Calculated properties

| crystal | symmetry | system | method | remark | result | expt. |
|---|---|---|---|---|---|---|
| gold | Fm-3m, #225 | - | rVV10 | - | electronic density of states near the Fermi level (within about 0.2 eV) 0.301 states/eV per atom; average electron speed at the Fermi level 13.06 10⁵ m/s; Voigt–Reuss–Hill shear modulus 16.16 GPa; VRH Young's modulus 46.58 GPa; elastic constant C11 143.5 GPa; elastic constant C12 125.0 GPa | shear modulus 27 GPa (fcc), Young's modulus 79 GPa, C11 192.9 GPa (fcc, single crystal, 298 K, adiabatic), C12 157 GPa (single crystal, 298 K, adiabatic) |
| ordered GaTe0.25Se0.75 | P-3m1, #164 | 0% unlike-species pairs, P-3m1 ordering | PBE+D3(BJ) | - | E_form -0.48 eV per atom | - |
| cubic barium titanate | - | - | PBEsol | - | unit cell dimension a 3.972 angstrom; crystal density 6.179 g/cm3; average nearest-neighbor distance 2.151 angstrom; smallest first-neighbour distance of barium 2.809 angstrom; longest Ba bond length in the first coordination shell 2.809 angstrom | a = 3.98 Å (E2_1 (perovskite type), listed as cubic, diffraction), density 6.02 g/cm³ (cubic) |
| lanthanum scandate | P63/mmc, #194 | [0001] axis strained by +3%, remaining dimensions unchanged | PBEsol | - | energy difference ΔE with respect to the unstrained lattice 7.873 meV atom⁻¹; σ_uniaxial (tensile > 0) 5.900 GPa | - |
| Cu2ZrPd | P4/mmm | - | PBE | - | electronic density of states near the Fermi level (within about 0.2 eV) 0.796 states/eV per atom; average electron speed at the Fermi level 3.562 10⁵ m/s | - |
| greenockite (cadmium sulfide) | - | - | r²SCAN | without LO-TO splitting | highest phonon wavenumber at q = 0 (without LO–TO splitting) 297 cm⁻¹ | CdS (F-43m): highest zone-centre phonon 246 cm⁻¹ (film, 4.1 nm, 100 K, in situ resonant Raman) |
| NaAg4Cl5 | C2/m, #12 | - | GFN1-xTB (tight binding) | - | volume 20.7 Å³ per atom | - |
| CsRb5Au2Ge8 | Pmm2 | -0.8% biaxial strain in the (001) plane | SevenNet-l3i5+D3(BJ) (machine-learned potential) | - | energy difference ΔE with respect to the unstrained lattice 0.319 meV atom⁻¹; mean in-plane normal stress in the tension-positive convention -0.204 GPa | - |
| ordered Ta0.75Nb0.25Co2 | R3m, #160 | opposite spins on successive (11-20) layers | PBE | - | computed energy gap 0.00 eV | - |
| ZrNb5CN5 | P4mm, #99 | under uniaxial strain of -0.8% in the [001] direction | MACE-MPA-0 (machine-learned potential) | - | volume 11.3 Å³ per atom | - |
| iron chromium sulfide | Fd-3m, #227 | under uniaxial strain of +1.2% in the [110] direction | HSE06 | - | magnetic moment per atom 0.29 μB per atom | unstrained FeCr2S4 (spinel, Fd-3m): saturation moment per atom 0.214 μB |
| ScZnInO4 | R3m, #160 | ε_biax = +2.25% in the (11-20) plane | LDA | - | computed Eg (direct) 1.541 eV | - |
| LaAlPAs | Pmm2, #25 | - | PET-MAD-S 1.6 (machine-learned potential) | without LO-TO splitting | highest phonon wavenumber at q = 0 (without LO–TO splitting) 403 cm⁻¹ | - |
| GaAl5As6 | Pmm2, #25 | - | PBEsol | doubtful | CBM effective mass 0.33 m0 | - |
| erbium niobate | I-4m2, #119 | ε_biax = -2% in the (001) plane | PBEsol | doubtful: the average over energy may be far from the value at the Fermi level itself, and can even change the other way | electronic density of states near the Fermi level (within about 0.2 eV) 1.075 states/eV per atom | - |
| CsAuCuCl3 | Ama2 | - | WC | - | computed energy gap 0.87 eV | - |